DFT results

C (R-3m), +1.2% uniaxial strain along [0001] by r2SCAN+rVV10 -> a 2.455 Å, cell parameter along the c axis 20.75 Å, mass density 2.209 g/cm³, mean nearest-neighbor separation 1.418 Å, shortest C–X distance (X in the first shell) 1.418 Å, maximum first-shell C–neighbour separation r_max 1.418 Å; vs experiment: unstrained C (lonsdaleite (hexagonal diamond), P63/mmc): density 3.51 g/cm³ (calculated density)
chalcopyrite AlCuS2, (110) in-plane biaxial strain of +1.5% by DFT-HSE06 -> a 5.352 Å, cell parameter along the c axis 10.63 Å, mass density 3.374 g/cm³, mean nearest-neighbor separation 2.288 Å, shortest Al–X distance (X in the first shell) 2.269 Å, maximum first-shell Al–neighbour separation r_max 2.278 Å; vs experiment: unstrained AlCuS2 (I-42d): a = 5.323 Å; unstrained AlCuS2 (chalcopyrite, I-42d): density 3.47 g/cm³
Cs2SrMgBi2 intermetallic (P-4m2) by DFT-HSE06 -> a 5.396 Å, cell parameter along the c axis 9.156 Å, mass density 4.956 g/cm³, mean nearest-neighbor separation 3.523 Å
MgTaPt2 intermetallic (Pmm2) by DFT-r2SCAN -> a 2.806 Å, length of lattice vector b 4.724 Å, cell parameter along the c axis 4.858 Å, mass density 15.36 g/cm³, mean nearest-neighbor separation 2.755 Å
strontium lithium hafnium selenide Sr2Li2HfSe5 (C2/m), (001) in-plane biaxial strain of -0.5% by DFT-HSE06 -> a 13.68 Å, length of lattice vector b 4.034 Å, cell parameter along the c axis 10.21 Å, mass density 5.199 g/cm³, mean nearest-neighbor separation 2.656 Å, shortest Sr–X distance (X in the first shell) 3.067 Å
Ir5Ni intermetallic (P4/mmm) by DFT-r2SCAN -> a 2.710 Å, cell parameter along the c axis 11.12 Å, mass density 20.74 g/cm³, mean nearest-neighbor separation 2.641 Å, shortest Ni–X distance (X in the first shell) 2.582 Å, maximum first-shell Ni–neighbour separation r_max 2.710 Å
cobalt arsenide CoAs2 (P21/c) by DFT-r2SCAN -> a 5.887 Å, length of lattice vector b 5.847 Å, cell parameter along the c axis 5.937 Å, mass density 7.536 g/cm³, mean nearest-neighbor separation 2.327 Å, conventional unit-cell parameter β 115.8 °; vs experiment: a = 5.911, b = 5.868, c = 5.959 Å (powder, on the paper's own axes), density 7.2 g/cm³ (monoclinic, 298 K)
Ba2Al intermetallic (I4/mmm) by DFT-PBEsol -> a 4.151 Å, cell parameter along the c axis 14.36 Å, mass density 4.048 g/cm³, mean nearest-neighbor separation 3.469 Å
gold indium telluride AuInTe2 (I-42m) by DFT-r2SCAN -> a 6.298 Å, cell parameter along the c axis 14.07 Å, mass density 6.750 g/cm³, mean nearest-neighbor separation 2.654 Å, average nearest-neighbor distance around Au (CN = 3) 2.685 Å
SC16 GaAs (Pa-3), +2.25% biaxial strain in the (111) plane by DFT-r2SCAN -> a 7.042 Å, mass density 5.507 g/cm³, mean nearest-neighbor separation 2.424 Å, shortest Ga–X distance (X in the first shell) 2.412 Å, maximum first-shell Ga–neighbour separation r_max 2.558 Å, lattice strain Δd/d0 of the (111) planes -1.077 %; vs experiment: unstrained GaAs (cubic, F-43m): density 5.32 g/cm³ (298 K)
cesium copper carbide CsCuC2 (P42/mmc), +0.75% [110] uniaxial strain by DFT-r2SCAN -> a 4.907 Å, cell parameter along the c axis 9.300 Å, mass density 3.270 g/cm³, mean nearest-neighbor separation 1.939 Å, shortest Cs–X distance (X in the first shell) 3.432 Å, maximum first-shell Cs–neighbour separation r_max 3.443 Å; vs experiment: unstrained CsCuC2 (P42/mmc): a = 4.941 Å (X-ray powder diffraction)
GeSiW (P4/mmm) by DFT-r2SCAN -> a 3.268 Å, cell parameter along the c axis 7.993 Å, mass density 11.07 g/cm³, mean nearest-neighbor separation 2.624 Å
LaRu2GeP (I4mm) by DFT-r2SCAN -> a 4.178 Å, cell parameter along the c axis 10.27 Å, mass density 8.236 g/cm³, mean nearest-neighbor separation 2.531 Å, shortest Ge–X distance (X in the first shell) 2.451 Å, maximum first-shell Ge–neighbour separation r_max 2.831 Å
ordered Mg0.5Hg0.5Se (P-4m2), (001) in-plane biaxial strain of +1.2% by DFT-r2SCAN -> a 4.367 Å, cell parameter along the c axis 5.870 Å, mass density 5.678 g/cm³, mean nearest-neighbor separation 2.606 Å, shortest Se–X distance (X in the first shell) 2.579 Å, maximum first-shell Se–neighbour separation r_max 2.685 Å
strontium lead sulfide SrPb3S4 (R-3m), +0.5% [1-100] uniaxial strain by DFT-r2SCAN -> a 4.256 Å, cell parameter along the c axis 41.49 Å, mass density 6.430 g/cm³, mean nearest-neighbor separation 2.995 Å, shortest S–X distance (X in the first shell) 2.993 Å, maximum first-shell S–neighbour separation r_max 3.021 Å
Ba2AgAs (R-3m) by DFT-r2SCAN -> a 4.818 Å, cell parameter along the c axis 23.90 Å, mass density 4.744 g/cm³, mean nearest-neighbor separation 3.346 Å